r2SCAN predicts that NaBa2PuO6 (P21/c) has a density-of-states mass of the holes of 6.99 mₑ, a holes' distance to the next band at their edge of 0.12 eV and a holes' least distance to the next band, among the states near their edge of 0.01 eV.

r2SCAN gives SrCN2 (I4/mcm) a density of 3.80 g/cm³, an energy above competing phases of 30 meV/atom and a cohesive energy of 5.70 eV/atom.

r2SCAN predicts that YMg2Rh5Bi2 (R-3m, No. 166) has a volume of 17.6 Å³ per atom.

r2SCAN gives KBiO2 (P2/c) a magnetic moment of 0.00 μB per atom.

r2SCAN+rVV10 gives NdVO4 (I41/amd) a formation energy of -3.29 eV per atom.

PBE gives Nd2SiO4S (P2/c, No. 13) a density of 5.39 g/cm³ and an energy above competing phases of -8 meV/atom.

r2SCAN+U gives Li2TiVO4 (Imma, No. 74) (remark: the magnetic order is undecided) a magnetic moment of 0.00 μB per atom.

r2SCAN+rVV10 predicts that Sr2NbMoO6 (P2_1/c, No. 14) has a largest atomic moment of 1.38 μB, a magnetisation of 0.00 T and a lead of parallel spins over the best other order of -151.2 meV per magnetic atom.

r2SCAN+D4 predicts that BiCuP2Se6 (P-31c, No. 163) has a volume of 24.8 Å³ per atom. In the lab, it shows a volume of 24.57 Å³/atom (293 K, diffraction).

r2SCAN+rVV10 predicts that CsK4CuSb2 (R-3m, No. 166) (no spin) has a volume of 36.3 Å³ per atom.

r2SCAN+U predicts that dicalcium germanate (Fd-3m, No. 227) has a magnetic moment of 0.00 μB per atom.

PBE gives Zr4TiRu6As6 (Im-3m, No. 229) a volume of 16.3 Å³ per atom.

HSE06 predicts that Ba4SnI5 (C2/m, No. 12) has a calculated band gap of 0.61 eV.

r2SCAN gives Au2NbSe2 (Imm2, No. 44) a calculated band gap of 0.00 eV.

PBEsol gives Tl5AsS4 (Cmc2_1, No. 36) a density of 7.35 g/cm³.

r2SCAN+rVV10 gives CsAgCd3Te4 (Cm, No. 8) (no spin) a formation energy of -0.57 eV per atom.

r2SCAN+U gives LiMnF4 (P1, No. 1) a formation energy of -2.83 eV per atom.

r2SCAN predicts that TlAgO2F2 (P-1) has a formation energy of -0.93 eV per atom.

r2SCAN+rVV10 gives Cs2BeMn2Se4 (P42/nnm) a magnetic moment of 0.00 μB per atom.

r2SCAN+rVV10 predicts that Mn2TaAs2F3 (Cm, No. 8) has a volume of 16.3 Å³ per atom.

r2SCAN predicts that ScCo2Si2 (P4/nmm, No. 129) has a calculated band gap of 0.00 eV.

r2SCAN+rVV10 predicts that CsSrBi (F-43m) has a formation energy of -0.67 eV per atom.

r2SCAN gives MgIrGe (Pnma, No. 62) a formation energy of -0.53 eV per atom.

PBE gives Cs3SnTe (P63/mmc) a largest atomic moment of 1.92 μB, a magnetisation of 0.00 T and a lead of parallel spins over the best other order of -31 meV per magnetic atom.